First-principles data

We ran PBEsol on TaCo2Al5 (I4/mmm, tetragonal) and found that its bulk modulus is 157 GPa.

We ran PBEsol on Ta2CuCo3Ni2 (Cmmm, orthorhombic) and found that its bulk modulus is 248 GPa.

When RbSbTe2 (R3m, rhombohedral) is calculated with vdW-DF2, the bulk modulus is 24 GPa.

When AuCu5 (P-62m) is calculated with r2SCAN, the bulk modulus is 159 GPa.

We ran PET-OMat-S (machine-learned potential) on AgCr4MnSe8 (F-43m) and found that its bulk modulus is 68 GPa.

When Cs2CdZnF6 (Fm-3m) is calculated with PBEsol, the bulk modulus is 71 GPa.

As measured, NiTe2 (P-3m1) has a bulk modulus of 53.3 GPa (synchrotron powder XRD at room temperature). When nickel ditelluride (Pa-3, cubic) is calculated with PBEsol, the bulk modulus is 94 GPa.

We ran r2SCAN on Ca3Cu3As2Sb (P-62m, hexagonal) and found that its bulk modulus is 69 GPa.